DFT results

Formula  Symmetry  Theory  Bulk modulus [GPa]  measured
ordered Hg₀.₅Zn₀.₅Te₀.₇₅S₀.₂₅  C2  r²SCAN+rVV10  52  -
calcium copper phosphide CaCu₄P₂  P2₁/c  DFT-r2SCAN  97  -
GaMnO₃F  Imma  r²SCAN+U+rVV10  214  -
zirconium titanium indium nitride ZrTiInN  P6₃mc  DFT-r2SCAN  146  -
ilmenite-type NbLiO₃  -  DFT-r2SCAN  91  NbLiO3 (R3c): bulk modulus 115.4 GPa (single crystal, 298 K, constant E, Reuss value from measured single-crystal elastic constants)
intermetallic Sc₅In₂Bi₂  Cmce  r²SCAN+rVV10  70  -
Na2Ti3O7  P21/m  DFT-r2SCAN  105  -
intermetallic ZrMn₄Al₈  I4/mmm  DFT-r2SCAN  111  -
FeAl5  I4/mcm  DFT-r2SCAN  96  -
cerium platinum boride CePt₃B  P4mm  DFT-r2SCAN  177  bulk modulus 155 GPa (synchrotron powder XRD in a diamond anvil cell with He)
CrSbS3  Pnma  r²SCAN+rVV10  49  -
Al₂SiTe  C2/m  r²SCAN+rVV10  37  -
PbY3N2  P63/mmc  DFT-r2SCAN  112  -
potassium lead oxide K₂PbO₃  Cmc2₁  DFT-r2SCAN  45  -
ordered CdTe₀.₂₅Se₀.₂₅S₀.₅  I4̄2m  DFT-r2SCAN  52  -
K2S  Fm-3m  DFT-r2SCAN  20  -
YInSe3  Pnma  r²SCAN+rVV10  68  -
intermetallic Re₃Ni₄  I4/mmm  DFT-r2SCAN  297  -
titanium tungsten nitride Ti₄WN₄  I4/m  DFT-r2SCAN  287  -
potassium niobium oxide K₄Nb₁₅O₂₄  C2/m  DFT-r2SCAN  170  -
intermetallic Mg₂ZnAl₃  R3̄m  DFT-r2SCAN  69  -
intermetallic ScW₂  Fd3̄m  DFT-r2SCAN  190  -
sarcopside-type Ni₃P₂O₈  -  r²SCAN+U  113  -
Mg₂PbGeN₄  Pmn2₁  DFT-r2SCAN  135  -